Calculated properties

Measurements on SiO2 (P3121) at ambient pressure find a volume of 12.58 Å³/atom (diffraction). PBE gives alpha-quartz SiO2 (at 10 gigapascals) a volume per atom of 11 Å3/atom.
PBEsol+U gives BaSrTi2O6 [Pm] (remark: doubtful) a volume per atom of 12 Å3/atom.
Measurements on GaSe (P63/mmc) find a volume of 24.13 Å³/atom (diffraction). PET-MAD-S 1.6+D3(BJ) (machine-learned potential) predicts that 3R-GaSe has a volume per atom of 24 Å3/atom.
Measurements on unstrained CuInO2 (R-3m) find a volume of 13.60 Å³/atom (diffraction). PBE+D3 predicts that 2H-CuInO2 [P63/mmc] (-3% biaxial strain in the (0001) plane) has a volume per atom of 13 Å3/atom.
PBE gives Nb4CrGe3 [I4/mcm, no. 140] a volume per atom of 16 Å3/atom.
PBEsol predicts that TiCoGe [P-62m, no. 189] has a volume per atom of 13 Å3/atom.
Experiment gives TiO2 (Pbca) a volume of 10.72 Å³/atom (diffraction). LDA gives brookite (TiO2) a volume per atom of 10 Å3/atom.
MACE-MPA-0 (machine-learned potential) predicts that AuAg [Pm, no. 6] has a volume per atom of 18 Å3/atom.
LDA gives Zn2SSe [P3m1] a volume per atom of 20 Å3/atom.
Experiment gives FeS (P-62c) a volume of 15.10 Å³/atom (diffraction). PBEsol gives FeS [R-3m, no. 166] a volume per atom of 13 Å3/atom.
PBE+U predicts that Cs2Na2VO4 [C2/m, no. 12] has a volume per atom of 19 Å3/atom.
Experiment gives unstrained ZnSe (F-43m) a volume of 22.55 Å³/atom (diffraction). PET-MAD-S 1.6 (machine-learned potential) gives ZnSe (biaxially strained by -3% in the (001) plane) a volume per atom of 22 Å3/atom.
r2SCAN gives Si2C3 [R3m, no. 160] a volume per atom of 9 Å3/atom.
Experiment gives KInSe2 (C2/c) a volume of 31.17 Å³/atom (diffraction). SevenNet-l3i5 (machine-learned potential) predicts that KInSe2 [P-4m2] has a volume per atom of 37 Å3/atom.
MACE-MPA-0+D3(BJ) (machine-learned potential) gives Ca2TiPtO6 [C2/m, no. 12] (biaxially strained by +1% in the (010) plane) a volume per atom of 11 Å3/atom.
SevenNet-0 (machine-learned potential) gives CsKH6PbO6 [R3, no. 146] a volume per atom of 13 Å3/atom.
r2SCAN predicts that IrMoO5 [Amm2] (+1.2% biaxial strain in the (001) plane) has a volume per atom of 13 Å3/atom.
PBEsol gives V2AlC MAX phase a volume per atom of 12 Å3/atom.
PBEsol gives Sn2Ge3Si7 [P3m1] a volume per atom of 23 Å3/atom.
SevenNet-0 (machine-learned potential) gives Sr2HfNbO6 [P4/mmm, no. 123] a volume per atom of 14 Å3/atom.
As measured, unstrained Ag5PS4Cl2 (Amm2) has a volume of 21.53 Å³/atom (diffraction). PET-OMAD-S (machine-learned potential) predicts that Ag5PS4Cl2 [Amm2, no. 38] ([001] axis strained uniaxially by +3%) has a volume per atom of 21 Å3/atom.
PBEsol gives ScVCd [I4mm, no. 107] a volume per atom of 18 Å3/atom.
PBEsol gives GaAl2AsSb2 [Imm2, no. 44] a volume per atom of 27 Å3/atom.
SevenNet-l3i5 (machine-learned potential) predicts that SnGeTiSiO8 [Imm2, no. 44] has a volume per atom of 10 Å3/atom.